{"formula": "Y2CrMnO6", "sg": "P21/c", "xc": "HSE06", "remark": "not the ground state", "calculated energy gap [eV]": 2.3}
{"formula": "InSbSeTe2", "sg": "R-3m", "case": "two-dimensional (2D) nanosheet, 1 monolayer", "xc": "r²SCAN+rVV10", "calculated energy gap [eV]": 0.7}
{"formula": "(110)-oriented AgLa5Zn4 surface", "sg": "P4/mmm", "case": "film 10.5 angstroms in thickness", "xc": "HSE12s", "calculated energy gap [eV]": 0.0}
{"formula": "ScRhCuSi2", "sg": "I-4m2", "case": "(100) surface, 7.7 Å film", "xc": "HSE06", "calculated energy gap [eV]": 0.0}
{"formula": "(10-10)-oriented F6Tl2Zr surface", "sg": "P-3m1", "case": "film 21.0 angstroms in thickness", "xc": "HSE06", "calculated energy gap [eV]": 6.3}
{"formula": "KNa2O4V", "case": "(100) slab, thickness t ≈ 14 Å (ordered-cell indices)", "xc": "PBEsol", "calculated energy gap [eV]": 3.4}
{"formula": "Ti2CF2", "sg": "P-3m1", "case": "sheet, 2 layers", "xc": "rVV10", "calculated energy gap [eV]": 0.0}
{"formula": "Ta4MoC4", "sg": "I4/m", "case": "(100) surface, 13.8 Å film", "xc": "HSE06", "calculated energy gap [eV]": 0.0}
{"formula": "PtS6SnV", "sg": "Cm", "xc": "rev-vdW-DF2", "calculated energy gap [eV]": 0.2}
{"formula": "Pd4AuSn", "sg": "C2/m", "xc": "PBEsol", "calculated energy gap [eV]": 0.0}
{"formula": "(100)-oriented BaI4 surface", "sg": "P-1", "case": "film 11.5 angstroms in thickness", "xc": "HLE17", "calculated energy gap [eV]": 1.5}
{"formula": "AuB4Pt3", "sg": "C222", "xc": "MVS", "calculated energy gap [eV]": 0.0}
{"formula": "AgCuPt3Ti", "sg": "Pm", "xc": "HSE06", "calculated energy gap [eV]": 0.0}
{"formula": "BeGeN2", "sg": "Pna21", "xc": "HSE06", "calculated energy gap [eV]": 5.1, "lab value": "BeGeN2 (Pmc21): band gap = 4.9 eV (powder, diffuse reflectance)"}
{"formula": "(101)-oriented Fe4NbPt5 surface", "sg": "P4/mmm", "case": "film 10.8 angstroms in thickness", "xc": "HSE06", "calculated energy gap [eV]": 0.0}
{"formula": "(100)-oriented ordered CdS0.8Te0.2 surface", "sg": "I-4m2", "case": "film 4.2 angstroms in thickness", "xc": "HSE06", "calculated energy gap [eV]": 2.3, "lab value": "CdS0.8Te0.2 (alloy): optical gap = 2.0 eV (film, direct allowed transition, Tauc plot)"}